Computed values

Within r2SCAN+rVV10, Cu$_2$InGaTe$_4$ (space group I$\bar{4}$2m) is found to have a computed lowest direct bandgap including spin-orbit interaction of 0.16 eV. In the lab, Cu2InGaTe4 (alloy, I-42d) shows a band gap of 1.27 eV (film, optical absorption).
Na$_3$NpO$_4$(OH)$_2$ (space group Fdd2) was studied in r2SCAN, where its computed lowest direct bandgap including spin-orbit interaction equals 1.37 eV.
KSbP$_2$S$_6$ (space group P2$_1$) was studied in r2SCAN, where its computed lowest direct bandgap including spin-orbit interaction equals 2.52 eV. Experiment gives it a band gap of 2.9 eV (powder, 295 K, UV-vis diffuse reflectance).